DFT results

Calculations on BaSe (Fm-3m) (on the lattice of BaS) with DFT (PBEsol) yield a calculated band gap of 1.62 eV. Experiment gives unstrained BaSe (Fm-3m) a band gap of 3.58 eV.
Calculations on AlAs with HSE06 hybrid DFT yield a calculated band gap of 2.12 eV. In the lab, it shows a band gap of 2.13 eV (indirect).
Calculations on B2AsSb (R3m) with HSE06@PBE yield a calculated band gap of 1.26 eV.
With DFT (PBE), we obtain for NaNSiO (R3m) (remark: doubtful: the gap is so narrow that the bands may be crossed or inverted) a calculated band gap of 0.05 eV.
With DFT (PBEsol), we obtain for TiTaCu2 (Fm-3m) a calculated band gap of 0.00 eV.
With GW (G0W0@PBE), we obtain for ZnTe (P = 1 GPa) a calculated band gap of 2.38 eV. Measurements on ZnTe (sphalerite, F-43m) at ambient pressure find a band gap of 2.25 eV (at Γ).
Calculations on zinc-blende CdS (F-43m) (+4.5% biaxial strain in the (001) plane) with DFT-LDA yield a calculated band gap of 0.62 eV. Experimentally, unstrained CdS (sphalerite, F-43m) has a band gap of 2.42 eV (298 K).
With HSE06@PBE, we obtain for HgZnS2 (P-4m2, no. 115) a calculated band gap of 1.57 eV.
With GW (G0W0@PBE), we obtain for ZnSiN2 (P3m1, no. 156) a calculated band gap of 2.03 eV.
Calculations on ZnO (F-43m, no. 216) with r2SCAN meta-GGA yield a calculated band gap of 1.12 eV. In experiments on it, the band gap is 3.27 eV (zinc blende).
With GW (G0W0@LDA), we obtain for Al3AsSb2 (P3m1, no. 156) (-3% strain applied along the [0001] axis) a calculated band gap of 0.62 eV.
Calculations on cubic K2SiF6 (Fm-3m, no. 225) with HSE06@PBE yield a calculated band gap of 9.80 eV. When it is measured, the optical gap is 9.6 eV (powder, 7.3 K, exciton peak in synchrotron VUV luminescence excitation spectrum).
With DFT (PBEsol), we obtain for zinc-blende BP (F-43m) (+2.4% uniaxial strain along [111]) a calculated band gap of 1.04 eV. When unstrained BP (F-43m) is measured, the band gap is 2.0 eV (300 K).
Calculations on rock-salt SrS (Fm-3m) (+1.5% biaxial strain in the (001) plane) with GW (G0W0@PBE) yield a calculated band gap of 3.91 eV. Measurements on unstrained SrS (Fm-3m) find a band gap of 4.1 eV (298 K).
With HSE06@PBE, we obtain for T2-Al2MgC2 (P-3m1, no. 164) a calculated band gap of 2.47 eV.
With GW (G0W0@PBE), we obtain for zincblende ZnS (F-43m, no. 216) a calculated band gap of 3.39 eV. Measurements on it find a band gap of 3.6 eV (sphalerite, at Γ).
With HSE06@PBE, we obtain for Na4Br3F (Pm-3m, no. 221) a calculated band gap of 5.89 eV.
Calculations on c-BN with HSE06 hybrid DFT yield a calculated band gap of 5.81 eV. As measured, BN (F-43m) has a band gap of 6.2 eV (zincblende, 298 K).
Calculations on Al3IrCo2 (P-3m1, no. 164) with DFT-LDA yield a calculated band gap of 0.00 eV.
Calculations on PbZnY (F-43m, no. 216) with DFT-LDA yield a calculated band gap of 0.00 eV.
Calculations on AlB2-type HfB2 with DFT (PBE) yield a calculated band gap of 0.00 eV. Experimentally, HfB2 (P6/mmm) has a band gap of 0 eV (a metal, no gap).
Calculations on AlBaGeH (P3m1, no. 156) (P = 8 GPa) with MS2 yield a calculated band gap of 0.81 eV.